Computed values

Compound, Symmetry, Case, Functional, Remark, Result, measured
orthorhombic CaZn2Al2 intermetallic, "Fmmm, orthorhombic", -, r2SCAN meta-GGA, -, average DOS within approximately ±0.4 eV of the Fermi level 0.333 states/eV per atom, -
monoclinic tungsten carbide (WC), "P2_1/m, monoclinic", -, r2SCAN meta-GGA, -, average DOS within approximately ±0.4 eV of the Fermi level 0.404 states/eV per atom, -
Sr3Ca3Co2CuAl3, Cm, -, DFT (PBEsol), -, average DOS within approximately ±0.4 eV of the Fermi level 0.874 states/eV per atom; VRH shear modulus G 9.66 GPa; Hill-averaged Young's modulus 25.87 GPa; max. Γ phonon freq. (computed cell) 325.2 cm^-1; formation energy referenced to the R3m phases of SrCaCuAl and SrCaCoAl -1.326 meV/atom; Poisson's ratio νH in the Hill approximation 0.339, -
monoclinic Ti10CdIn intermetallic, "C2/m, monoclinic", -1% uniaxial strain along [100], HSE12, -, average DOS within approximately ±0.4 eV of the Fermi level 0.614 states/eV per atom, -
orthorhombic Ti3Pb intermetallic, "Cmcm, orthorhombic", -, HSE06 hybrid DFT, -, average DOS within approximately ±0.4 eV of the Fermi level 0.737 states/eV per atom; max. Γ phonon freq. (computed cell) 283.9 cm^-1, -
orthorhombic barium nickel ruthenium germanide (BaNiRuGe2), "F222, orthorhombic", -, r2SCAN meta-GGA, -, average DOS within approximately ±0.4 eV of the Fermi level 0.349 states/eV per atom; max. Γ phonon freq. (computed cell) 286.6 cm^-1, -
orthorhombic AuAg intermetallic, "Pmma, orthorhombic", -, HSE06 hybrid DFT, -, average DOS within approximately ±0.4 eV of the Fermi level 0.212 states/eV per atom, -
ε-Ti2N, -, -, DFT (PBEsol), -, average DOS within approximately ±0.4 eV of the Fermi level 0.503 states/eV per atom; max. Γ phonon freq. (computed cell) 657.8 cm^-1, -
tetragonal lanthanum europium iron carbide (LaEu3Fe4C4), "I4mm, tetragonal", -, r2SCAN meta-GGA, -, average DOS within approximately ±0.4 eV of the Fermi level 1.368 states/eV per atom; spin polarisation of the electronic states near the Fermi level 35.61 %; maximum local spin moment 6.908 Bohr magnetons, -
orthorhombic AuAsS, "Pnma, orthorhombic", -, r2SCAN+D4, -, average DOS within approximately ±0.4 eV of the Fermi level 0.102 states/eV per atom, -
tetragonal lanthanum scandium indium nitride (LaSc2InN), "P4/mmm, tetragonal", -, HSE06 hybrid DFT, -, average DOS within approximately ±0.4 eV of the Fermi level 0.474 states/eV per atom; max. Γ phonon freq. (computed cell) 436.4 cm^-1, -
trigonal TaSn3S4Se4, "P3m1, trigonal", -, HSE06+D3(BJ), -, average DOS within approximately ±0.4 eV of the Fermi level 0.217 states/eV per atom, -
ZnV2O4, Fd-3m, -, r2SCAN+rVV10, not the ground state, average DOS within approximately ±0.4 eV of the Fermi level 0.507 states/eV per atom; spin polarisation of the electronic states near the Fermi level 99.60 %; maximum local spin moment 1.634 Bohr magnetons, "ordered moment 0.65 μB (for V, in the slightly tetragonal phase below 51 K, at 1.8 K, by neutron diffraction, on a powder)"
β-Nb2N, -, -, optB88-vdW, -, average DOS within approximately ±0.4 eV of the Fermi level 0.452 states/eV per atom, -
Ta2NbAl9, Fmmm, -, HSE06 hybrid DFT, -, average DOS within approximately ±0.4 eV of the Fermi level 0.125 states/eV per atom, -
trigonal Au3Ga3S3Te2Se, "P31m, trigonal", -, rVV10, -, average DOS within approximately ±0.4 eV of the Fermi level 0.413 states/eV per atom; VRH shear modulus G 14.61 GPa; Hill-averaged Young's modulus 38.35 GPa; C11 77.10 GPa; C12 30.02 GPa; C13 19.08 GPa, -
Zr4Nb3VW4, P2/m, -, r2SCAN meta-GGA, -, average DOS within approximately ±0.4 eV of the Fermi level 1.075 states/eV per atom; max. Γ phonon freq. (computed cell) 300.8 cm^-1; formation energy referenced to the Imma phases of ZrNbW and ZrVW 2.27 meV/atom, -
cubic CrAu3 intermetallic, "Pm-3m, cubic", -, PBEsol+SOC, not the ground state, average DOS within approximately ±0.4 eV of the Fermi level 0.491 states/eV per atom; maximum local spin moment 3.655 Bohr magnetons; largest orbital moment magnitude on any atom 0.006 Bohr magnetons, -
rhombohedral sodium europium sulfide (NaEuS2), "R-3m, rhombohedral", -, DFT (PBEsol), -, average DOS within approximately ±0.4 eV of the Fermi level 1.288 states/eV per atom; spin polarisation of the electronic states near the Fermi level 97.74 %; maximum local spin moment 6.334 Bohr magnetons, -
monoclinic AgAu5In intermetallic, "Cm, monoclinic", -, optB86b-vdW, -, average DOS within approximately ±0.4 eV of the Fermi level 0.288 states/eV per atom, -
rhombohedral SrCa3Pb6Ga2 intermetallic, "R3m, rhombohedral", -, HSE06 hybrid DFT, doubtful, average DOS within approximately ±0.4 eV of the Fermi level 0.438 states/eV per atom, -
orthorhombic SrMg2PtPb intermetallic, "Fmm2, orthorhombic", -, DFT (PBEsol), -, average DOS within approximately ±0.4 eV of the Fermi level 0.570 states/eV per atom; max. Γ phonon freq. (computed cell) 279.9 cm^-1, -
triclinic Zn2Pb2BiAsSb2, "P1, triclinic", -, HSE06 hybrid DFT, -, average DOS within approximately ±0.4 eV of the Fermi level 0.084 states/eV per atom; formation energy referenced to the Cc phases of ZnPbAsSb and ZnPbBiSb 4.749 meV/atom, -
orthorhombic calcium rhodium nickel boride (Ca2Rh3Ni2B4), "Fmmm, orthorhombic", -, r2SCAN meta-GGA, -, average DOS within approximately ±0.4 eV of the Fermi level 0.287 states/eV per atom, -
orthorhombic TiCu intermetallic, "Pmmm, orthorhombic", on the lattice of TiIr, PBEsol+SOC, -, average DOS within approximately ±0.4 eV of the Fermi level 1.234 states/eV per atom; maximum local spin moment 0.616 Bohr magnetons; largest orbital moment magnitude on any atom 0.008 Bohr magnetons, -
MnV2S4, P-1, -, DFT (PBEsol), not the ground state, average DOS within approximately ±0.4 eV of the Fermi level 0.757 states/eV per atom, -
orthorhombic palladium boride (Pd2B), "Pnnm, orthorhombic", -, r2SCAN meta-GGA, -, average DOS within approximately ±0.4 eV of the Fermi level 0.257 states/eV per atom, -
tetragonal vanadium telluride (V2Te), "P4/nmm, tetragonal", -, DFT-LDA, -, average DOS within approximately ±0.4 eV of the Fermi level 0.808 states/eV per atom, -
tetragonal PtPd3Mn4 intermetallic, "I4/mmm, tetragonal", -, DFT (PBEsol), -, average DOS within approximately ±0.4 eV of the Fermi level 0.542 states/eV per atom; maximum local spin moment 3.660 Bohr magnetons, -
tetragonal Ca10CuAg intermetallic, "I4/mmm, tetragonal", -, DFT-LDA, -, average DOS within approximately ±0.4 eV of the Fermi level 1.045 states/eV per atom, -
tetragonal Ti2AgAl8 intermetallic, "P4/mmm, tetragonal", -, r2SCAN meta-GGA, -, average DOS within approximately ±0.4 eV of the Fermi level 0.378 states/eV per atom, -
SnPb3Ge8, Cm, -, DFT (PBEsol), -, average DOS within approximately ±0.4 eV of the Fermi level 0.254 states/eV per atom; VRH shear modulus G 18.80 GPa; Hill-averaged Young's modulus 50.04 GPa; max. Γ phonon freq. (computed cell) 268.4 cm^-1; Poisson's ratio νH in the Hill approximation 0.331; longitudinal wave velocity of the polycrystalline aggregate 3.361 km s⁻¹, -